| crystal | space group | system | functional | remark | result | experiment |
|---|---|---|---|---|---|---|
| WSSe | R3m, #160 | atomically thin sheet, 2 monolayers | LDA | doubtful | ionization energy 4.6 eV | - |
| In2GaAs3 | I-4m2, #119 | - | rev-vdW-DF2 | doubtful: it includes the strain energy of another functional's geometry | formation energy -0.2 eV/atom | - |
| ScAlN2 | I41/amd | (101) surface, 7.7 Å film | RPBE | doubtful: it includes the strain energy of another functional's geometry | surface energy 1.3 J/m2 | - |
| Ga2TeSe | R3m, #160 | - | HSE06 | - | calculated smallest direct gap 0.963 eV | GaTe0.5Se0.5 (alloy, monoclinic, C2/m): band gap 1.8 eV (nanostructure, photoluminescence) |
| HfTiSe2Te2 | P2/m, #10 | atomically thin sheet, 1L nanosheet | r²SCAN+rVV10 | - | work function 5.0 eV | - |
| BaTe | - | (110) film, about 10 Å thick, with Sr for the outermost Ba | LDA | - | electron affinity 3.0 eV | - |
| Rb4AlGa3O8 | P-4m2 | - | PBEsol | - | density 4.144 g/cm³; mean distance to the nearest neighbour 2.183 Å; lattice constant a 5.840 Å; lattice constant c 8.294 Å; mean distance from Al to its 4 nearest neighbours 1.740 Å; mean distance from Ga to its 4 nearest neighbours 1.808 Å | - |
| Sc4AlInN6 | C2/m, #12 | - | PBEsol | - | calculated band gap 0.9 eV | - |
| Cs3RbO2 | Pn-3m, #224 | - | PBEsol | - | hole mass (harmonic mean over directions) 1.972 m_e | - |
| NaSrIn3P4 | P-43m, #215 | Mg_Na, on 1 of 4 sublattice sites | r2SCAN | - | substitution energy -0.8 eV | - |
| In2Ga2Se3Te | P1, #1 | neutral Se_Te, (100) biaxial strain ε = +1% (indexed on the ordered crystal's axes), 32 atoms per cell, elemental reference states | PET-OMat-S+D3(BJ) (machine-learned potential) | - | formation energy -0.4 eV | - |
| NbVC | P21/m, #11 | - | PBEsol | - | formation energy -0.5 eV/atom | - |